Relaxed structures from a DFT study of Ce on Nb's site in Nb2O5 (C2/c)

They can include metastable forms and reference structures, such as a clean host or a free molecule. Learned potentials proposed many of the starting structures, and made any amorphous part.

A periodic cell (CeNb19O50, charge +3), relaxed in r2SCAN with forces of up to 0.43 eV/Å left:
70
Lattice="6.3972 -7.3394 0.0298 -7.8231 -2.4465 5.3619 -4.9713 -7.3394 -5.4214" pbc="T T T"
O 1.074 -14.298 -4.451
Nb -0.855 -13.413 -4.063
Nb -3.591 -10.934 -4.116
O -1.709 -10.124 -3.414
O -1.732 -14.995 -3.343
O -4.225 -9.415 -2.961
O 2.016 -11.853 -2.889
O -0.656 -12.485 -2.516
O -7.119 -10.054 -2.476
O -0.72 -7.548 -2.5
O -3.184 -11.772 -2.126
O 3.17 -9.474 -1.994
O -3.206 -6.913 -1.973
Nb -4.072 -13.237 -1.415
Nb -1.337 -10.841 -1.431
Nb -7.792 -8.516 -1.367
Nb -4.234 -8.466 -1.381
O -6.026 -7.741 -1.429
Nb 2.157 -6.099 -1.372
O -5.939 -12.837 -1.251
O 0.411 -10.145 -1.28
Nb 2.125 -11.058 -1.247
Nb -1.344 -6.048 -1.223
O 0.414 -5.307 -1.227
O -8.783 -11.882 -0.78
O -2.417 -9.383 -0.731
O 3.922 -6.976 -0.692
O -2.443 -4.522 -0.63
O -2.707 -14.474 -0.533
O -6.259 -16.317 -0.444
O -4.945 -10.095 -0.294
O 1.371 -2.692 -0.269
O -4.973 -5.207 -0.202
O 1.442 -7.592 -0.134
O -1.481 -11.95 0.057
O -7.792 -14.383 0.18
O -7.76 -9.477 0.173
O -1.437 -2.163 0.215
O -1.383 -7.075 0.275
O -10.253 -10.207 0.578
O -4.001 -12.705 0.703
O -3.939 -7.732 0.661
O 2.466 -5.208 0.717
O -3.934 -2.784 0.721
O -6.747 -11.783 1.291
Nb -8.499 -11.004 1.342
Nb -4.988 -11.032 1.263
Nb -2.125 -8.663 1.339
Ce -11.064 -8.391 1.304
O -6.734 -6.864 1.287
O -0.353 -9.387 1.39
Nb 1.406 -8.589 1.391
Nb -4.929 -6.217 1.359
Nb -8.43 -5.975 1.358
O -0.35 -4.401 1.407
Nb -2.161 -3.703 1.398
O -3.199 -10.17 1.954
O -3.128 -5.273 2.016
O -9.344 -7.492 2.199
O -5.636 -4.598 2.437
O -5.715 -9.538 2.458
O 0.717 -7.083 2.621
O -2.127 -7.66 2.885
O -8.314 -4.943 2.868
O -4.642 -6.991 3.362
O -4.652 -2.068 3.39
Nb -3.054 -11.069 4.045
Nb -2.766 -6.146 4.02
Nb -5.481 -3.715 4.01
O -1.082 -10.104 4.166

A periodic cell (CeNb19O50, charge +3), relaxed in r2SCAN with forces of up to 0.29 eV/Å left:
70
Lattice="6.3972 -7.3394 0.0298 -7.8231 -2.4465 5.3619 -4.9713 -7.3394 -5.4214" pbc="T T T"
Nb -3.47 -10.958 -4.171
O -5.523 -7.06 -4.128
Ce -3.532 -6.395 -4.067
Nb -0.803 -13.577 -4.009
O -1.691 -10.192 -3.425
O -1.804 -15.064 -3.325
O 1.78 -11.913 -3.121
O -4.18 -9.393 -3.029
O -7.085 -10.065 -2.562
O -0.794 -7.596 -2.575
O -0.744 -12.553 -2.479
O -3.225 -11.798 -2.112
O 3.207 -9.474 -2.022
O -3.279 -6.961 -1.905
Nb -4.105 -13.231 -1.368
Nb -1.34 -10.965 -1.375
O 0.42 -10.2 -1.357
Nb -7.804 -8.563 -1.378
Nb -4.245 -8.588 -1.374
O -6.037 -7.835 -1.352
Nb 2.165 -6.069 -1.364
O -6.005 -12.827 -1.299
Nb -1.399 -6.084 -1.329
O 0.375 -5.359 -1.33
Nb 2.201 -10.821 -1.114
O -8.782 -11.964 -0.815
O -2.427 -9.453 -0.741
O 3.968 -6.962 -0.689
O -2.442 -4.529 -0.69
O -2.674 -14.467 -0.625
O 1.405 -2.803 -0.357
O -4.935 -10.146 -0.27
O -4.945 -5.233 -0.349
O 1.452 -7.561 -0.117
O -1.483 -12.007 0.116
O -7.778 -9.558 0.135
O -1.415 -2.181 0.145
O -1.383 -7.077 0.212
O -7.557 -14.323 0.336
O -10.213 -10.371 0.449
O 2.568 -5.173 0.63
O -3.974 -2.786 0.637
O -3.983 -12.674 0.658
O -3.927 -7.754 0.675
O -6.165 -14.1 0.858
O -6.762 -6.912 1.248
Nb -4.991 -6.197 1.213
O -6.697 -11.745 1.341
Nb -8.481 -11.087 1.293
Nb -4.935 -11.022 1.34
O -0.36 -9.407 1.313
Nb -2.133 -8.622 1.311
Nb -2.013 -3.691 1.312
Nb 1.325 -8.508 1.436
Nb -8.537 -6.155 1.359
O -0.271 -4.428 1.406
O -3.14 -10.178 2.007
O -3.062 -5.288 1.963
O -9.566 -7.636 2.065
O -5.601 -4.66 2.344
O -5.678 -9.52 2.472
O 0.639 -7.098 2.64
O -8.454 -5.104 2.841
O -2.086 -7.719 2.908
O -4.604 -7.007 3.331
O -4.636 -2.14 3.324
Nb -2.82 -6.053 3.816
Nb -5.623 -3.7 3.913
Nb -2.758 -10.899 4.034
O -0.975 -10.183 4.111

A periodic cell (CeNb19O50, charge +3), relaxed in HSE06 with forces of up to 0.17 eV/Å left:
70
Lattice="6.3972 -7.3394 0.0298 -7.8231 -2.4465 5.3619 -4.9713 -7.3394 -5.4214" pbc="T T T"
Nb -0.758 -13.514 -4.078
Nb -3.518 -10.965 -4.078
O -5.51 -6.96 -4.011
Ce -3.554 -6.132 -4.037
O -1.909 -14.924 -3.314
O -1.715 -10.113 -3.347
O 2.06 -11.833 -2.822
O -4.218 -9.472 -2.821
O -0.727 -12.468 -2.569
O -7.164 -9.992 -2.592
O -0.766 -7.561 -2.563
O -3.25 -11.833 -2.074
O 3.196 -9.418 -1.992
O -3.265 -6.984 -1.956
Nb -1.258 -11.007 -1.428
Nb -7.904 -8.533 -1.375
O -5.999 -12.702 -1.308
Nb 2.258 -10.953 -1.289
Nb -4.325 -8.494 -1.333
O -6.102 -7.865 -1.348
Nb -1.394 -6.062 -1.32
Nb 2.169 -6.039 -1.269
O 0.402 -5.4 -1.303
Nb -4.191 -13.088 -1.199
O 0.427 -10.285 -1.233
O -8.801 -11.928 -0.693
O -2.376 -9.452 -0.673
O -2.43 -4.53 -0.661
O -2.744 -14.429 -0.599
O 3.947 -7.002 -0.614
O 1.448 -2.72 -0.169
O -4.89 -10.038 -0.108
O 1.467 -7.566 -0.077
O -4.893 -5.165 -0.136
O -1.523 -12.026 0.039
O -7.707 -14.454 0.132
O -7.849 -9.495 0.103
O -1.449 -2.197 0.127
O -1.411 -7.045 0.154
O -10.266 -10.22 0.554
O -4.067 -12.629 0.684
O -3.88 -7.682 0.703
O 2.455 -5.163 0.681
O -3.935 -2.766 0.696
Nb -2.136 -8.751 1.099
O -6.751 -11.647 1.332
Nb -8.567 -11.016 1.329
O -0.367 -9.253 1.346
O -6.705 -6.781 1.344
Nb -8.464 -6.133 1.337
Nb -4.883 -6.132 1.346
Nb -5.026 -10.947 1.435
Nb 1.481 -8.629 1.353
O -0.323 -4.317 1.402
Nb -2.106 -3.709 1.386
O -3.123 -10.062 2.041
O -3.08 -5.252 2.036
O -9.482 -7.6 2.066
O -5.663 -9.491 2.584
O -5.596 -4.67 2.554
O 0.459 -7.138 2.716
O -8.522 -5.07 2.762
O -1.771 -7.602 2.933
O -4.486 -7.057 3.386
O -4.679 -2.113 3.36
O -0.508 -7.813 3.498
Nb -5.662 -3.651 4.022
Nb -2.831 -10.965 4.069
Nb -2.866 -6.064 4.099
O -7.428 -2.976 4.101

A periodic cell (CeNb19O50, charge +2, net moment 1 μB), relaxed in HSE06 with forces of up to 0.41 eV/Å left:
70
Lattice="6.3972 -7.3394 0.0298 -7.8231 -2.4465 5.3619 -4.9713 -7.3394 -5.4214" pbc="T T T"
Nb -3.526 -10.963 -4.07
Ce -3.587 -6.178 -4.083
Nb -0.79 -13.49 -4.028
O -5.527 -6.96 -4.004
O -1.716 -10.116 -3.372
O -1.888 -14.955 -3.315
O 2.051 -11.847 -2.872
O -4.214 -9.476 -2.855
O -0.762 -12.453 -2.562
O -7.131 -9.999 -2.63
O -0.763 -7.573 -2.6
O -3.254 -11.812 -2.072
O 3.178 -9.425 -1.981
O -3.263 -6.998 -1.987
O -4.905 -15.028 -1.501
Nb -1.339 -10.915 -1.363
Nb -7.857 -8.516 -1.385
Nb -1.419 -6.084 -1.358
O -5.987 -12.719 -1.341
Nb 2.227 -10.966 -1.336
Nb -4.253 -8.534 -1.329
O -6.06 -7.908 -1.338
O 0.373 -5.414 -1.308
O 0.406 -10.288 -1.242
Nb 2.152 -6.014 -1.246
Nb -4.176 -13.035 -1.079
O -8.811 -11.961 -0.742
O -2.421 -9.436 -0.698
O -2.448 -4.551 -0.706
O -2.601 -14.355 -0.605
O 3.935 -7.007 -0.642
O -4.918 -5.18 -0.179
O 1.445 -2.731 -0.176
O -4.903 -10.097 -0.13
O 1.45 -7.565 -0.039
O -7.714 -14.469 0.104
O -1.541 -11.988 0.075
O -7.841 -9.521 0.072
O -1.441 -7.065 0.122
O -1.448 -2.201 0.112
O -10.26 -10.225 0.533
O -3.94 -7.691 0.663
O 2.45 -5.183 0.691
O -3.932 -2.807 0.65
O -4.061 -12.624 0.755
O -6.746 -11.67 1.339
Nb -8.545 -11.043 1.297
Nb 1.492 -8.698 1.339
Nb -2.146 -8.607 1.313
O -6.699 -6.797 1.343
Nb -4.888 -6.124 1.313
O -0.348 -9.219 1.393
Nb -8.444 -6.145 1.352
O -0.318 -4.347 1.38
Nb -2.097 -3.708 1.352
Nb -5.025 -10.884 1.475
O -3.152 -10.098 2.035
O -9.488 -7.613 2.027
O -3.13 -5.219 1.992
O -5.639 -4.639 2.505
O -5.697 -9.469 2.578
O -2.177 -7.565 2.778
O 0.602 -7.186 2.835
O -8.516 -5.08 2.785
O -4.626 -2.154 3.332
O -4.635 -7.003 3.419
Nb -2.849 -6.124 4.049
Nb -5.642 -3.673 4.002
Nb -2.822 -10.942 4.063
O -1.018 -10.29 4.131

A periodic cell (CeNb19O50, charge +1), relaxed in HSE06 with forces of up to 0.21 eV/Å left:
70
Lattice="6.3972 -7.3394 0.0298 -7.8231 -2.4465 5.3619 -4.9713 -7.3394 -5.4214" pbc="T T T"
Nb -3.526 -10.98 -4.074
Nb -0.777 -13.492 -4.035
O -5.502 -6.926 -4.043
O -1.717 -10.115 -3.385
O -1.86 -14.947 -3.294
O 2.066 -11.85 -2.857
O -4.209 -9.497 -2.86
O -0.735 -12.449 -2.57
O -7.105 -9.993 -2.643
O -0.755 -7.583 -2.601
O -3.236 -11.862 -2.102
O 3.176 -9.431 -1.987
O -3.253 -6.991 -2.025
O -6.045 -12.638 -1.38
Nb -1.355 -10.924 -1.381
Nb -7.843 -8.484 -1.36
Nb -4.225 -8.506 -1.362
Nb -1.446 -6.081 -1.382
Nb 2.207 -10.957 -1.333
O 0.389 -10.284 -1.267
O -6.03 -7.901 -1.344
Nb 2.144 -6.041 -1.258
O 0.36 -5.437 -1.325
Nb -4.258 -13.081 -1.155
O -4.933 -15.041 -1.08
O -8.821 -11.97 -0.748
O -2.424 -9.431 -0.712
O -2.457 -4.547 -0.713
O -2.444 -14.324 -0.605
O 3.931 -7.014 -0.647
O -4.927 -5.163 -0.171
O 1.443 -2.734 -0.176
O -4.895 -10.088 -0.13
O 1.44 -7.536 0.031
O -7.723 -14.455 0.101
O -1.527 -11.951 0.088
O -7.826 -9.526 0.084
O -1.45 -7.066 0.102
O -1.453 -2.204 0.101
O -10.264 -10.226 0.539
O -3.942 -7.683 0.648
O -4.073 -12.673 0.708
O 2.462 -5.181 0.68
O -3.957 -2.763 0.677
Ce -11.398 -8.531 1.124
O -6.743 -11.674 1.326
Nb -8.548 -11.034 1.287
Nb -2.14 -8.603 1.305
Nb -8.44 -6.146 1.317
Nb -4.883 -6.126 1.314
Nb -2.105 -3.692 1.349
Nb -5.009 -10.926 1.437
O -0.354 -9.232 1.394
Nb 1.474 -8.664 1.424
O -6.693 -6.793 1.351
O -0.325 -4.35 1.362
O -3.154 -10.096 2.02
O -9.483 -7.616 1.996
O -3.144 -5.211 1.986
O -5.64 -4.641 2.512
O -5.691 -9.509 2.588
O -2.185 -7.558 2.76
O -8.54 -5.079 2.76
O 0.546 -7.298 3.057
O -4.649 -7.02 3.406
O -4.592 -2.174 3.359
Nb -2.825 -10.95 4.044
Nb -2.847 -6.128 4.037
Nb -5.635 -3.676 4.01
O -1.027 -10.315 4.112

A periodic cell (CeNb19O50, net moment 1 μB), relaxed in HSE06 with forces of up to 0.11 eV/Å left:
70
Lattice="6.3972 -7.3394 0.0298 -7.8231 -2.4465 5.3619 -4.9713 -7.3394 -5.4214" pbc="T T T"
Nb -0.821 -13.479 -4.053
Nb -3.527 -10.996 -4.073
O -5.585 -7 -4.056
Ce -3.635 -6.277 -3.956
O -1.802 -15.007 -3.362
O -1.711 -10.117 -3.409
O -4.2 -9.441 -2.864
O 2.055 -11.856 -2.791
O -0.755 -12.476 -2.566
O -7.146 -10.029 -2.605
O -0.786 -7.578 -2.605
O -3.219 -11.808 -2.059
O 3.175 -9.432 -1.993
O -3.257 -7.014 -1.869
Nb -4.219 -13.341 -1.487
O -6.032 -12.791 -1.387
Nb -1.407 -10.955 -1.369
Nb -7.831 -8.546 -1.415
Nb 2.164 -6.092 -1.355
Nb 2.161 -10.927 -1.285
O 0.367 -10.278 -1.292
Nb -4.261 -8.577 -1.292
O -6.052 -7.891 -1.34
Nb -1.413 -6.067 -1.323
O 0.372 -5.441 -1.32
O -8.802 -11.954 -0.77
O -2.569 -14.383 -0.7
O -2.436 -9.447 -0.684
O 3.931 -7.003 -0.686
O -2.439 -4.546 -0.68
O -4.88 -14.956 -0.471
O 1.469 -7.627 -0.158
O 1.448 -2.734 -0.162
O -4.932 -10.083 -0.147
O -4.93 -5.154 -0.143
O -7.769 -14.463 0.106
O -1.466 -11.98 0.082
O -7.832 -9.524 0.064
O -1.43 -7.066 0.15
O -1.463 -2.193 0.101
O -10.232 -10.274 0.515
O -3.961 -12.576 0.667
O -3.954 -7.693 0.699
O 2.424 -5.201 0.672
O -3.944 -2.768 0.694
O -6.731 -11.694 1.303
Nb -8.544 -11.047 1.291
Nb -2.156 -8.609 1.332
O -6.767 -6.777 1.292
Nb -4.973 -6.15 1.331
Nb -8.574 -6.132 1.317
Nb -2.164 -3.716 1.342
Nb -4.951 -11.076 1.355
O -0.358 -9.238 1.368
Nb 1.427 -8.573 1.352
O -0.35 -4.303 1.378
O -3.154 -10.119 2.007
O -9.5 -7.623 2.048
O -3.133 -5.233 1.986
O 0.748 -6.954 2.431
O -5.668 -9.521 2.525
O -5.632 -4.661 2.534
O -2.154 -7.618 2.816
O -8.543 -5.104 2.771
O -4.676 -2.111 3.335
O -4.644 -7.02 3.364
Nb -2.845 -10.955 4.046
Nb -2.853 -6.13 4.036
Nb -5.641 -3.637 4.012
O -1.035 -10.319 4.095

A periodic cell (CeNb19O50, charge -1), relaxed in HSE06 with forces of up to 0.13 eV/Å left:
70
Lattice="6.3972 -7.3394 0.0298 -7.8231 -2.4465 5.3619 -4.9713 -7.3394 -5.4214" pbc="T T T"
Nb -0.804 -13.489 -4.058
Nb -3.534 -11.034 -4.053
O -5.596 -7.002 -4.076
Ce -3.619 -6.181 -4.082
O -1.8 -15.02 -3.364
O -1.715 -10.132 -3.414
O -4.203 -9.48 -2.853
O 2.05 -11.826 -2.792
O -0.74 -12.489 -2.561
O -7.129 -10.028 -2.62
O -0.776 -7.592 -2.604
O -3.222 -11.86 -2.035
O 3.17 -9.421 -1.989
O -3.247 -7.01 -1.909
Nb -4.286 -13.444 -1.39
O -6.057 -12.719 -1.427
Nb -1.455 -10.995 -1.379
Nb -7.836 -8.516 -1.391
Nb 2.156 -6.084 -1.355
Nb 2.128 -10.911 -1.288
O 0.336 -10.29 -1.306
Nb -4.245 -8.552 -1.322
O -6.032 -7.9 -1.342
Nb -1.44 -6.068 -1.341
O 0.361 -5.456 -1.33
O -8.803 -11.953 -0.777
O -2.415 -14.331 -0.696
O -2.438 -9.447 -0.685
O 3.923 -7.005 -0.693
O -2.449 -4.552 -0.694
O -4.953 -14.907 -0.414
O 1.46 -7.635 -0.151
O -4.921 -10.068 -0.137
O -4.933 -5.147 -0.144
O 1.458 -2.749 -0.138
O -7.814 -14.446 0.097
O -1.444 -11.945 0.123
O -7.826 -9.527 0.074
O -1.434 -7.071 0.136
O -1.47 -2.196 0.096
O -10.222 -10.296 0.518
O -3.95 -12.576 0.674
O -3.947 -7.684 0.691
O 2.401 -5.227 0.668
O -3.948 -2.769 0.703
O -6.729 -11.694 1.292
Nb -8.549 -11.056 1.291
Nb -4.953 -11.066 1.35
Nb -2.149 -8.61 1.321
O -6.743 -6.776 1.32
Nb -8.538 -6.126 1.308
Nb -4.95 -6.146 1.332
O -0.36 -4.314 1.348
Nb -2.165 -3.703 1.341
O -0.357 -9.238 1.381
Nb 1.431 -8.564 1.369
O -3.151 -10.114 2.008
O -9.466 -7.612 2.035
O -3.145 -5.235 1.985
O -5.669 -9.525 2.528
O 0.746 -7 2.479
O -5.627 -4.658 2.542
O -2.16 -7.608 2.799
O -8.541 -5.096 2.772
O -4.654 -7.024 3.358
O -4.662 -2.117 3.363
Nb -2.848 -10.957 4.04
Nb -2.836 -6.112 4.024
Nb -5.636 -3.648 4.03
O -1.035 -10.329 4.1

A periodic cell (CeNb19O50, charge -2, net moment 1 μB), relaxed in HSE06 with forces of up to 0.21 eV/Å left:
70
Lattice="6.3972 -7.3394 0.0298 -7.8231 -2.4465 5.3619 -4.9713 -7.3394 -5.4214" pbc="T T T"
Nb -0.811 -13.495 -4.067
O -5.696 -7.091 -4.074
Ce -3.661 -6.2 -4.098
Nb -3.531 -11.036 -4.049
O -1.694 -10.133 -3.427
O -1.822 -15.02 -3.348
O -4.19 -9.459 -2.867
O 2.036 -11.777 -2.766
O -0.713 -12.492 -2.558
O -7.122 -10.018 -2.62
O -0.779 -7.585 -2.606
O -3.201 -11.825 -2.07
O 3.178 -9.401 -1.993
O -3.237 -7.019 -1.848
O -6.074 -12.661 -1.461
Nb -4.323 -13.464 -1.411
Nb -1.461 -11.013 -1.398
Nb -7.835 -8.505 -1.392
Nb 2.154 -6.083 -1.365
Nb 2.115 -10.883 -1.275
O 0.323 -10.265 -1.3
Nb -4.233 -8.549 -1.319
O -6.026 -7.893 -1.338
Nb -1.452 -6.06 -1.339
O 0.361 -5.461 -1.324
O -8.785 -11.974 -0.804
O -2.411 -14.331 -0.689
O -2.432 -9.447 -0.682
O 3.921 -6.998 -0.711
O -2.446 -4.546 -0.686
O -4.978 -14.904 -0.593
O 1.474 -7.649 -0.178
O -4.912 -10.069 -0.136
O -4.935 -5.138 -0.14
O 1.46 -2.748 -0.142
O -7.776 -14.46 0.1
O -1.446 -11.944 0.118
O -7.808 -9.522 0.068
O -1.42 -7.067 0.145
O -1.471 -2.2 0.085
O -10.173 -10.342 0.483
O 2.392 -5.22 0.646
O -3.967 -12.594 0.659
O -3.948 -7.689 0.697
O -3.943 -2.757 0.721
O -6.717 -11.698 1.278
Nb -4.947 -11.075 1.347
Nb -8.551 -11.048 1.29
Nb -2.142 -8.614 1.303
O -6.739 -6.774 1.323
Nb -8.54 -6.132 1.308
Nb -4.945 -6.142 1.333
O -0.362 -4.301 1.338
Nb -2.173 -3.694 1.342
O -0.356 -9.245 1.389
Nb 1.425 -8.532 1.374
O -3.146 -10.113 2.004
O -3.14 -5.238 1.974
O -9.434 -7.591 2.065
O 0.759 -6.939 2.39
O -5.674 -9.519 2.512
O -5.618 -4.665 2.542
O -2.156 -7.609 2.786
O -8.537 -5.073 2.761
O -4.648 -7.025 3.352
O -4.667 -2.109 3.362
Nb -2.842 -10.952 4.036
Nb -2.816 -6.123 4.021
Nb -5.627 -3.65 4.038
O -7.424 -2.982 4.084

A periodic cell (CeNb19O50, charge +3), relaxed in DD-RSH-CAM with forces of up to 0.21 eV/Å left:
70
Lattice="6.3972 -7.3394 0.0298 -7.8231 -2.4465 5.3619 -4.9713 -7.3394 -5.4214" pbc="T T T"
Nb -0.776 -13.507 -4.084
Nb -3.513 -10.959 -4.066
O -5.53 -6.926 -4.012
Ce -3.549 -6.171 -3.979
O -1.919 -14.915 -3.308
O -1.715 -10.101 -3.339
O 2.082 -11.835 -2.797
O -4.206 -9.475 -2.794
O -0.75 -12.457 -2.589
O -7.182 -9.982 -2.614
O -0.792 -7.545 -2.594
O -3.258 -11.842 -2.082
O 3.198 -9.422 -1.999
O -3.278 -6.995 -1.958
Nb -1.26 -11.013 -1.433
Nb -7.916 -8.545 -1.388
O -5.989 -12.74 -1.293
Nb 2.268 -10.956 -1.28
Nb -4.337 -8.515 -1.309
O -6.105 -7.902 -1.349
Nb -1.381 -6.058 -1.33
Nb 2.184 -6.047 -1.263
O 0.411 -5.431 -1.303
Nb -4.18 -13.093 -1.196
O 0.427 -10.325 -1.236
O -8.79 -11.94 -0.689
O -2.372 -9.463 -0.658
O -2.425 -4.536 -0.659
O -2.743 -14.429 -0.6
O 3.948 -7.009 -0.609
O -4.879 -10.032 -0.086
O 1.481 -7.556 -0.061
O -4.869 -5.154 -0.11
O 1.465 -2.709 -0.142
O -1.534 -12.038 0.015
O -7.736 -14.457 0.115
O -7.864 -9.502 0.078
O -1.422 -7.052 0.123
O -1.462 -2.2 0.102
O -10.253 -10.225 0.539
O -4.064 -12.612 0.671
O -3.877 -7.673 0.7
O 2.445 -5.152 0.673
O -3.938 -2.749 0.691
Nb -2.137 -8.744 1.095
O -6.75 -11.607 1.336
Nb -8.573 -11.013 1.317
O -0.365 -9.224 1.33
O -6.701 -6.743 1.346
Nb -8.464 -6.127 1.332
Nb -5.021 -10.946 1.447
Nb 1.478 -8.621 1.356
Nb -4.874 -6.124 1.356
O -0.327 -4.272 1.401
Nb -2.113 -3.7 1.376
O -3.118 -10.046 2.043
O -3.072 -5.241 2.039
O -9.476 -7.583 2.07
O -5.641 -9.497 2.602
O -5.573 -4.683 2.58
O 0.446 -7.154 2.741
O -8.535 -5.058 2.739
O -1.763 -7.596 2.917
O -4.48 -7.065 3.382
O -4.684 -2.121 3.353
O -0.524 -7.823 3.487
Nb -5.657 -3.657 4.032
Nb -2.834 -10.97 4.056
Nb -2.862 -6.07 4.095
O -7.427 -3.012 4.094

A periodic cell (CeNb19O50, charge +2, net moment 1 μB), relaxed in DD-RSH-CAM with forces of up to 0.13 eV/Å left:
70
Lattice="6.3972 -7.3394 0.0298 -7.8231 -2.4465 5.3619 -4.9713 -7.3394 -5.4214" pbc="T T T"
Nb -3.522 -10.957 -4.06
Nb -0.815 -13.481 -4.034
O -5.553 -6.92 -4.021
Ce -3.582 -6.223 -4.002
O -1.716 -10.104 -3.366
O -1.901 -14.946 -3.306
O 2.072 -11.842 -2.851
O -4.201 -9.476 -2.833
O -7.144 -9.987 -2.654
O -0.787 -12.443 -2.581
O -0.794 -7.556 -2.63
O -3.265 -11.823 -2.073
O 3.177 -9.428 -1.994
O -3.278 -7.008 -1.987
O -4.889 -15.052 -1.489
Nb -1.341 -10.923 -1.368
Nb -7.86 -8.528 -1.393
Nb -1.401 -6.078 -1.362
O -5.976 -12.766 -1.323
Nb 2.235 -10.965 -1.331
Nb -4.26 -8.565 -1.298
O -6.058 -7.945 -1.337
O 0.383 -5.445 -1.302
O 0.405 -10.323 -1.249
Nb 2.169 -6.024 -1.243
Nb -4.17 -13.052 -1.082
O -8.8 -11.969 -0.745
O -2.422 -9.45 -0.688
O -2.443 -4.558 -0.706
O -2.591 -14.36 -0.596
O 3.932 -7.014 -0.639
O -4.903 -5.164 -0.16
O -4.893 -10.084 -0.106
O 1.464 -2.72 -0.148
O -7.849 -9.529 0.05
O 1.465 -7.56 -0.022
O -7.757 -14.468 0.086
O -1.547 -11.996 0.053
O -1.452 -7.071 0.096
O -1.465 -2.206 0.085
O -10.243 -10.233 0.512
O -3.936 -2.791 0.644
O -4.051 -12.603 0.733
O -3.936 -7.678 0.66
O 2.434 -5.175 0.682
O -6.747 -11.63 1.341
Nb -8.553 -11.039 1.284
Nb 1.488 -8.691 1.343
Nb -2.147 -8.593 1.312
O -6.697 -6.755 1.344
Nb -8.446 -6.138 1.345
Nb -4.879 -6.112 1.317
Nb -2.105 -3.695 1.34
O -0.35 -9.187 1.383
O -0.324 -4.3 1.376
Nb -5.025 -10.889 1.487
O -3.152 -10.075 2.04
O -9.481 -7.594 2.039
O -3.125 -5.204 1.989
O -5.615 -4.657 2.532
O -5.683 -9.478 2.592
O -2.169 -7.551 2.761
O -8.533 -5.062 2.757
O 0.602 -7.212 2.868
O -4.627 -2.163 3.324
O -4.628 -7.019 3.413
Nb -2.821 -10.947 4.047
Nb -2.849 -6.131 4.042
Nb -5.632 -3.677 4.01
O -7.414 -2.993 4.095

A periodic cell (CeNb19O50, charge +1), relaxed in DD-RSH-CAM with forces of up to 0.28 eV/Å left:
70
Lattice="6.3972 -7.3394 0.0298 -7.8231 -2.4465 5.3619 -4.9713 -7.3394 -5.4214" pbc="T T T"
Ce -3.572 -6.098 -4.221
Nb -3.522 -10.973 -4.063
Nb -0.792 -13.488 -4.041
O -5.515 -6.885 -4.044
O -1.717 -10.105 -3.38
O -1.867 -14.942 -3.285
O 2.089 -11.86 -2.837
O -4.195 -9.502 -2.838
O -7.121 -9.986 -2.667
O -0.761 -12.441 -2.592
O -0.774 -7.571 -2.627
O -3.247 -11.869 -2.104
O 3.175 -9.439 -1.997
O -3.257 -7.002 -2.038
O -6.044 -12.67 -1.369
Nb -1.36 -10.93 -1.388
Nb -7.846 -8.493 -1.367
Nb -4.22 -8.516 -1.351
Nb -1.446 -6.086 -1.393
Nb 2.214 -10.963 -1.33
O 0.387 -10.325 -1.273
O -6.029 -7.94 -1.345
Nb 2.15 -6.051 -1.251
O 0.363 -5.477 -1.326
Nb -4.26 -13.085 -1.151
O -4.919 -15.045 -1.036
O -8.817 -11.98 -0.746
O -2.422 -9.439 -0.704
O -2.455 -4.556 -0.715
O -2.431 -14.333 -0.596
O 3.931 -7.025 -0.642
O -4.907 -5.154 -0.151
O 1.461 -2.725 -0.151
O -4.882 -10.077 -0.107
O 1.457 -7.535 0.049
O -7.753 -14.456 0.082
O -1.54 -11.959 0.067
O -7.839 -9.536 0.062
O -1.466 -7.071 0.077
O -1.469 -2.209 0.078
O -10.255 -10.227 0.529
O -3.939 -7.669 0.642
O -4.071 -12.659 0.696
O 2.452 -5.175 0.675
O -3.961 -2.754 0.67
O -6.742 -11.634 1.328
Nb -8.555 -11.03 1.278
Nb -2.142 -8.59 1.301
O -6.688 -6.755 1.349
Nb -8.439 -6.142 1.307
Nb -4.876 -6.115 1.321
Nb -2.109 -3.683 1.338
Nb -5.006 -10.918 1.446
O -0.353 -9.19 1.391
Nb 1.48 -8.664 1.428
O -0.327 -4.308 1.359
O -3.152 -10.074 2.028
O -9.482 -7.601 1.997
O -3.139 -5.2 1.987
O -5.62 -4.652 2.536
O -5.674 -9.515 2.605
O -2.185 -7.545 2.744
O -8.554 -5.066 2.732
O 0.553 -7.317 3.106
O -4.649 -7.034 3.402
O -4.597 -2.184 3.354
Nb -2.827 -10.957 4.032
Nb -2.854 -6.136 4.03
Nb -5.628 -3.684 4.019
O -7.423 -3.01 4.082
